Mg$_4$IrZn (space group #140), Co substitutional on Ir, 1 of 8 replaced
functional: PBEsol
DOS within ~0.4 eV of E$_F$: 0.426 states/eV per atom

ZrCoSi(010) surface (space group #62), 5.7 Å thick film
functional: PBEsol
surface formation energy: 2.58 J/m^2

ZnCr2Te4 (space group Fd-3m), neutral Te vacancy, 28-atom cell
functional: r2SCAN+rVV10
DOS within ~0.4 eV of E$_F$: 0.224 states/eV per atom
DOS spin polarization near E$_F$: 93.44 %
net magnetic moment of the simulation cell (spin only): 25.96 Bohr magnetons
maximum local spin moment: 3.596 Bohr magnetons

LaY5Al4 (space group P4/mmm), neutral La vacancy, 40-atom cell, from the pure elements
functional: PBEsol
remark: doubtful
ΔE$_f$: 1.73 eV

Ni3Ag3Sn2 (space group Pmm2), neutral Ni vacancy (site 1 of 2), 32-atom cell, from the pure elements
functional: HSE06
remark: doubtful: it includes the strain energy of another functional's geometry
ΔE$_f$: 0.32 eV

HfTi2Mn8Zn (space group P3m1), W substituting for Mn (next to 3 Hf, 6 Mn and 3 Ti), 4.17% W
functional: SOGGA11
DOS within ~0.4 eV of E$_F$: 1.267 states/eV per atom

SnGe$_5$ (space group #25), neutral vacancy on the Ge sublattice (site 7 of 7), periodic cell with 24 atoms
functional: PBEsol
DOS within ~0.4 eV of E$_F$: 0.299 states/eV per atom

YbOs$_2$Si$_2$ (space group #139)
functional: PBEsol
DOS within ~0.4 eV of E$_F$: 0.501 states/eV per atom

TaW$_3$S$_4$Se$_4$ (space group #44), neutral Se-on-S antisite defect (next to 1 Ta and 2 W), periodic cell with 24 atoms
functional: rVV10
DOS within ~0.4 eV of E$_F$: 0.308 states/eV per atom

Ba4Mg3Ag (space group P4/mmm), (110) surface, 11.9 Å film
functional: MACE-MPA-0 (machine-learned potential)
surface formation energy: 0.34 J/m^2

CuBiO$_2$(010) surface (space group #12), 5.4 Å thick film
functional: PBEsol
ionization potential: 4.48 eV

ordered In$_{0.2}$Al$_{0.8}$P$_{0.8}$As$_{0.2}$(100) surface (space group #44), 7.9 Å thick film
functional: MS1
remark: doubtful: it includes the strain energy of another functional's geometry
surface formation energy: 0.88 J/m^2

CsYCdBr$_6$(11$\bar{2}$0) surface (space group #149), 14.3 Å thick film
functional: HSE06
calculated minimum direct band gap: 4.340 eV

Ga5P3Se3 (space group Pm), As substituting for Se (2-fold site), 1 in 9
functional: r2SCAN
substitution energy: 1.62 eV

Al$_2$SiSe(110) surface (space group #122), 10.1 Å thick film
functional: LDA
remark: doubtful: it includes the strain energy of another functional's geometry
surface formation energy: 0.82 J/m^2

Ag$_5$Al$_3$ (space group #8), neutral interstitial H, supercell size: 32 atoms, chemical potential limit: Ag-rich
functional: vdW-DF
remark: doubtful: it includes the strain energy of another functional's geometry
ΔE$_f$: 1.25 eV

BaLaFeNbO$_6$ (space group #82), N substitutional on O (6-fold site), 1 of 24 replaced
functional: r2SCAN
remark: doubtful: the reference from which the result counts may be unsound
substitution energy: 2.68 eV

Li2IrBr2Cl4 (space group P-1)
functional: r2SCAN+D3(BJ)
V/N: 21.4 Å³ per atom

Y$_2$RuNi(110) surface (space group #225), 9.5 Å thick film
functional: r2SCAN
mean nearest-neighbour (NN) spacing: 2.803 Å
z$_{max}$ − z$_{min}$ of the slab's atomic positions: 7.319 Å
minimum interatomic distance: 2.733 Å

ordered MnP$_{0.25}$Sb$_{0.5}$As$_{0.25}$ (space group #6)
functional: HSE12s
calculated band gap E$_g$: 0.00 eV

ordered Mg$_{0.5}$Cd$_{0.5}$Se$_{0.5}$Te$_{0.5}$(010) surface (space group #9), 17.6 Å thick film
functional: LDA
EA: 4.29 eV

TiW$_3$ (space group #166)
functional: r2SCAN+rVV10+SOC
E$_{form}$: -0.03 eV atom⁻¹

PdNiGe (space group P4/nmm), As substituting for Pd, 1 in 8
functional: v2-sregTM
DOS within ~0.4 eV of E$_F$: 0.352 states/eV per atom

HfV$_2$B$_6$ (space group #191)
functional: PBEsol
DOS within ~0.2 eV of E$_F$: 0.378 states/eV per atom

YNi$_4$As$_2$(001) surface (space group #136), 7.5 Å thick film
functional: SOGGA
workfunction: 4.28 eV

Y$_6$In$_3$O$_2$(101) surface (space group #139), 13.7 Å thick film
functional: HSE06
DOS within ~0.2 eV of E$_F$: 0.436 states/eV per atom

hexagonal MnCoGe
functional: r2SCAN+rVV10
DOS within ~0.4 eV of E$_F$: 0.470 states/eV per atom
DOS spin polarization near E$_F$: -7.94 %
maximum local spin moment: 3.633 Bohr magnetons
lab value: ordered moment = 2.4 μB (hexagonal Ni2In-type, for Mn, NMR)

BaSc2S3 (space group P-3m1)
functional: PBEsol
lowest Γ-point phonon frequency excluding acoustic modes (imaginary reported as negative): 98.98 cm-1

MoRh$_4$Pt$_4$ (space group #139)
functional: PBEsol
remark: without LO-TO splitting
highest optical phonon frequency at Γ: 214 cm-1

Ba$_2$CaF$_6$(010) surface (space group #71), 11.9 Å thick film
functional: r2SCAN-L
ionization potential: 6.38 eV

Sr$_6$IrRh (space group #38), neutral vacancy on the Sr sublattice (site 3 of 4), periodic cell with 24 atoms
functional: HSE06
DOS within ~0.4 eV of E$_F$: 0.496 states/eV per atom

Nb$_2$Si (space group #140)
functional: TASK
DOS within ~0.2 eV of E$_F$: 0.607 states/eV per atom